Computed values

Compound  Symmetry  Case  measured  Theory  Remark  Result
trigonal Sn3S3Se2Te  P3m1  -  -  r2SCAN+rVV10  -  density of states within about 0.2 eV of the Fermi energy 0.155 states/eV per atom
tetragonal Hf8Ru3Zn  P4/mmm  -  -  r²SCAN  without LO-TO splitting  highest optical phonon frequency at Γ 186 cm⁻¹
cubic Mg7CdSi4  P-43m  -  -  LDA  -  calculated Eg 0.00 eV
Fe7Mn  Pmmm  -  -  PBEsol  -  cell volume per atom 10.8 Å³ per atom
Ag4C4N4Te3S  Pm  +1.5% biaxial strain in the (001) plane  -  PBEsol  -  median photon energy of the optical transitions 5.067 eV; strain energy 0.835 meV per atom; average in-plane stress (σxx + σyy)/2 (tensile > 0) 0.490 GPa
KRuAlH6  P312  -  -  PBEsol  -  wavenumber of the lowest-lying optical phonon at the Brillouin zone centre (negative if imaginary) 79.11 cm⁻¹
In2Al3AsP4  R3m  -  -  PBEsol  -  cell volume per atom 22.8 Å³ per atom
trigonal SrCaAu2Ga2  P-3m1  -3% [0001] uniaxial strain  -  r²SCAN  -  strain energy 2.501 meV per atom; uniaxial stress σ (positive in tension) -1.115 GPa
hexagonal Ti3Co2Al3  P-62m  -  -  r²SCAN  -  elastic stiffness coefficient c33 233.4 GPa; elastic stiffness coefficient c44 90.62 GPa; Hill-averaged Poisson ratio 0.262; longitudinal sound speed in the polycrystalline material 7.289 km/s; aggregate shear-wave velocity VS 4.142 km/s; Debye temperature derived from elastic moduli 562.6 K
monoclinic Li2Pb2Se3  C2/m  -  -  PBEsol  -  harmonic mean of the directional hole effective masses 0.537 m_e; Hill shear modulus 15.14 GPa; Young's modulus (Voigt–Reuss–Hill average) 37.23 GPa; Hill-averaged Poisson ratio 0.229; longitudinal sound speed in the polycrystalline material 2.599 km/s
W2VTe4Se2  P3m1  -  -  PBEsol+SOC  -  magnetic moment 0.10 μB per atom
fergusonite YNbO4  C2/c  -  volume 12.22 Å³/atom (diffraction)  PBEsol  -  cell volume per atom 12.1 Å³ per atom